crystal; space group; case; theory; remark; result; expt.
FeLaO₉Ru₂Sr₂; P3̄m1; -; MACE-MPA-0 (machine-learned potential); -; highest zone-centre vibration of the computed cell 711.7 cm⁻¹; -
In4NPAs2; R3m; -2% uniaxial strain along [1-100]; HSE06 hybrid DFT; -; volume 24 Å³ per atom; -
TiNb3Al4; Pm; -; HSE06 hybrid DFT; -; "density of states within about 0.4 eV of the Fermi level 0.443 states/eV per atom; energy of mixing from TiAl and NbAl in the Pnma structure -4.464 meV/atom"; -
AuRu₂Sc₃; P4/mmm; -; r2SCAN meta-GGA; -; "density of states within about 0.2 eV of the Fermi level 0.405 states/eV per atom; Drude plasma energy (along c) 4.657 eV; resistivity times mean free path, ρλ (mean over directions) 15.70 10⁻¹⁶ Ω m²; resistivity times mean free path, ρλ (in the basal plane) 15.09 10⁻¹⁶ Ω m²; resistivity times mean free path, ρλ (along c) 17.08 10⁻¹⁶ Ω m²"; -
NZnZr₂; R3̄m; -; vdW-DF-C09; -; formation energy -1.3 eV per atom; -
S₂SeTe₂Zn₅; Cm; (001) biaxial strain, ε = -2%; r²SCAN+rVV10; -; volume 23 Å³ per atom; -
Ba₃Ge₁₆Sr₅; Pm; -; PET-MAD-S 1.6 (machine-learned potential); -; "shear modulus (Hill average) 17.92 GPa; Young's modulus (Hill average) 45.72 GPa; Poisson's ratio (Hill average) 0.276; longitudinal speed of sound in a polycrystal 3.433 km/s; transverse speed of sound in a polycrystal 1.911 km/s; elastic Debye temperature 207.7 K"; -
CoIrMgZr; F4̄3m; (110) biaxial strain, ε = +3%; MACE-MPA-0 (machine-learned potential); -; lowest optical phonon at the zone centre (negative if imaginary) 141.9 cm⁻¹; -
CdIn₄O₈Zn; R3m; -; AM05; doubtful; hole mass (harmonic mean over directions) 1.443 m_e; -
BaCaO₄Sr₂; Cmmm; (001) biaxial strain, ε = -2.4%; rigid-ion Morse (force field); -; volume 16 Å³ per atom; -
CdCo₆In₂Sc₃; C2/m; -; rev-vdW-DF2; doubtful: it includes the strain energy of another functional's geometry; energy of mixing from ScCo2In and ScCo2Cd in the P4/mmm structure -6.913 meV/atom; -
AlGa₂PSb₂; Imm2; -; DFT (PBEsol); -; formation energy -0.2 eV per atom; -
β-SiZr; Cmcm; (010) biaxial strain, ε = +1%; DFT (PBEsol); -; lowest optical phonon at the zone centre (negative if imaginary) 155.6 cm⁻¹; -
ClLaLiN; R3m; -; MGGAC; doubtful; electron effective mass 0.81 electron masses; -
GeSSe₅Sn₂; P3m1; -; rVV10; -; bulk modulus 36 GPa; -
Mn5Fe; P-62m; +3.38% shear strain between [11-20] and [1-100]; HSE06 hybrid DFT; -; lowest optical phonon at the zone centre (negative if imaginary) -749.4 cm⁻¹; -
NiAs-type BaO; -; (112̄0)-plane biaxial strain: -3%, cell clamped out of plane; r2SCAN meta-GGA; without LO-TO splitting; highest zone-center phonon 463 cm⁻¹; unstrained BaO (Fm-3m): highest zone-centre phonon = 146 cm⁻¹ (infrared TO mode)
LaTiCu2Ga; I-4m2; on the lattice of LaTiIr2Ga; optB86b-vdW; -; theoretical band gap 0.0 eV; -
GaPt₄Sn; P4/mmm; -; HSE12s+SOC; doubtful; density of states within about 0.2 eV of the Fermi level 0.266 states/eV per atom; -
Al₃Hf₂W; R3̄m; -; r2SCAN meta-GGA; -; "density of states within about 0.2 eV of the Fermi level 0.573 states/eV per atom; Drude plasma energy (mean over directions) 4.012 eV; Drude plasma energy (in the basal plane) 3.419 eV; Drude plasma energy (along c) 4.992 eV; resistivity times mean free path, ρλ (mean over directions) 14.43 10⁻¹⁶ Ω m²; resistivity times mean free path, ρλ (in the basal plane) 18.61 10⁻¹⁶ Ω m²"; -
Sb₂Sc₃Se; Immm; uniaxial strain ∥ [100]: -3.6%; HSE06 hybrid DFT; -; lowest optical phonon at the zone centre (negative if imaginary) 64.35 cm⁻¹; -
Al₂As₅GaIn₂; I4̄m2; -; r²SCAN+D3(BJ); -; volume 25 Å³ per atom; -
HKSn; P2₁/m; -; DFT (PBEsol); -; bulk modulus 16 GPa; -
D019 WCo3; P63/mmc; -1% uniaxial strain along [0001]; r²SCAN+rVV10; -; volume 11 Å³ per atom; unstrained WCo3 (P63/mmc): volume = 11.69 Å³/atom (diffraction)